compound; space group; case; experiment; functional; remark; cell volume per atom [Å³/atom]
WMo₃S₂Se₆; P3m1; -; -; r2SCAN+rVV10; -; 20.0
La₃Au₂; I4/mmm; -; -; OFR2; -; 27.6
Ag₃AsS₄; Pmn2₁; under 1 GPa; Ag3AsS4 (Pmn21) at ambient pressure: volume = 22.33 Å³/atom (diffraction); PET-OMat-S+D3(BJ) (machine-learned potential); -; 21.2
double perovskite Ca₃WO₆; -; -; volume = 12.91 Å³/atom (diffraction); PET-MAD-S 1.6 (machine-learned potential); -; 12.8
Zn₆STe₅; P3m1; -; -; Stillinger-Weber (force field); -; 26.8
Sr₂NdRuO₆; Fm3̄m; -; -; SOGGA11; doubtful; 14.2
TiGa₂F₈; C2/m; -; -; DFT (r2SCAN); -; 13.3
Hf₃Pb; Pm3̄m; -; -; BLYP; -; 23.4
LiLa₂AgO₂Se₂; P4̄m2; -; -; hybrid DFT (HSE06); -; 19.5
V2Co4PtGeSi4; I4mm; at 5 GPa; -; DFT (r2SCAN); -; 11.5
V₄W; R3̄m; under 4.5 GPa; -; DFT (r2SCAN); -; 13.6
NbCu₇; Fm3̄m; biaxially strained by +1.6% in the (001) plane; -; SevenNet-0 (machine-learned potential); -; 13.2
Ba₂SrHf₃O₉; P4/mmm; under 3 GPa; -; DFT-PBEsol; -; 14.0
LuTaO₄; Cmc2₁; -; LuTaO4 (P2/c): volume = 11.92 Å³/atom (diffraction); DFT (r2SCAN); -; 13.1
In₂TiBr₂I₄; C2/m; -; -; DFT-PBEsol; -; 33.2
Ta3Ti3In2; I4mm; -; -; DFT-PBEsol; -; 17.9
ScAlSi2; P-3m1; -; -; DFT-PBEsol; -; 17.4
Pb2HFBr2; P-4m2; -; -; r2SCANh; -; 22.1
Mn₃NiAl₄; Pmmm; -; -; DFT-PBEsol; -; 12.1
SrFeAlSe4; P4/nbm; at 1 GPa; -; rSCAN; -; 26.2
SiSe₂; I4/mcm; -; SiSe2 (Ibam): volume = 28.28 Å³/atom (diffraction); PET-OMat-S+D3(BJ) (machine-learned potential); -; 29.3
TiNb2NiSi4; Pm; -; -; DFT (r2SCAN); -; 14.6
Mn₂Ir₂Co₂GaSi; P4̄m2; -; -; hybrid DFT (HSE06); -; 13.0
YZn₃Al₂; Cmmm; -; -; DFT (r2SCAN); -; 17.4
HfTiPt2S8; P2/m; -; -; rev-vdW-DF2; -; 19.7
Ni4Cu3; I4/mmm; -; -; DFT (r2SCAN); doubtful; 11.0
Ag₂BiGaS₄; I4̄2m; -; -; MACE-MPA-0 (machine-learned potential); -; 25.2
C4H12Br4CuN2; C2/c; at 3 GPa; -; DFT (LDA); -; 10.0
YReNi4; F-43m; -; -; BEEF-vdW; -; 14.0
Fr₄CaP₂; R3̄m; -; -; DFT-PBEsol; -; 50.0
CS₂; P4₂/mnm; under 3 GPa; -; DFT (LDA); -; 19.0
MgTi₂O₄; Cmcm; -; -; PET-OMAD-S (machine-learned potential); -; 9.6